Computed values

[PBEsol] PtOTe (space group P3m1) (remark: doubtful: it includes the strain energy of another functional's geometry): ΔHf = -0.19 eV atom⁻¹
[SevenNet-l3i5+D3(BJ) (machine-learned potential)] Se3Cl2 (space group P21/c): ΔHf = -0.23 eV atom⁻¹
[PBEsol] Sc2In2AlN5 (space group R3m), (0001) in-plane biaxial strain of +1.6%: mean atomic volume = 11.4 A^3/atom
[MS2] Mn2Al2PbSi (space group P4mm): density of electronic states g(E) within roughly 0.2 eV on either side of the Fermi level = 0.329 states/eV per atom, electron spin polarization in an energy window around EF = -54.29 %, max. atomic spin moment ms = 1.760 μ_B
[HSE03] BaSrPt2O6 (space group P-6m2), at 2.5 GPa: theoretical Eg^dir = 3.462 eV
[MACE-MPA-0 (machine-learned potential)] FeVN2 (space group R-3m) (remark: doubtful: it relaxed to a cell whose proportions differ from the given one's by over 8%): Voigt–Reuss–Hill shear modulus = 46.79 GPa, Hill Young's modulus EH = 132.7 GPa, single-crystal elastic constant C11 = 329.8 GPa, single-crystal elastic constant C12 = 263.9 GPa, single-crystal elastic constant C13 = 231.3 GPa, single-crystal elastic constant C33 = 315.9 GPa
[PBE] GaAs (space group P4/mmm): density ρ = 5.916 g/cm³, mean nearest-neighbour distance = 2.753 Å, a-axis lattice constant = 2.753 Å, c = 5.358 Å, ⟨d⟩ from the As site to its 12 NNs = 3.125 Å [lab value: GaAs (F-43m): density = 5.32 g/cm³ (semi-insulating)]
[r²SCAN] Ti2MoCN2 (space group P-3m1), +0.8% uniaxial strain along [1-100]: density of electronic states g(E) within roughly 0.4 eV on either side of the Fermi level = 0.391 states/eV per atom, E(ε) − E(0) = 0.785 meV per atom, stress along the uniaxial loading direction (positive for tension) = 3.420 GPa
[PBE] BiSbTe3, nanosheet: valence band maximum below the vacuum level = 5.22 eV
[SCAN] BeSc2P2S (space group P-6m2), at 6 GPa: mh* (harmonic average over directions) = 0.386 m_e
[AM05] Sc2AlN3 (space group Immm): theoretical band gap Eg = 0.39 eV
[PBE+D2] fluorite SiO2: theoretical Eg^dir = 2.052 eV [lab value: SiO2 (P42/mnm): optical gap = 8.75 eV (single crystal, 290 K, optical absorption threshold)]
[r2SCAN+D3(BJ)] Ag2TeO3 (space group Pma2): conduction-band effective mass = 0.72 m_e
[PBE] MgHg2N2 (space group I4/mcm) (remark: doubtful): c = 6.408 Å
[PBEsol] AlGa2N3 (space group Cc), -0.5% strain applied along the [100] axis: mean atomic volume = 11.0 A^3/atom
[HSE06] Li3SnC2 (space group Imm2): theoretical Eg^dir = 1.363 eV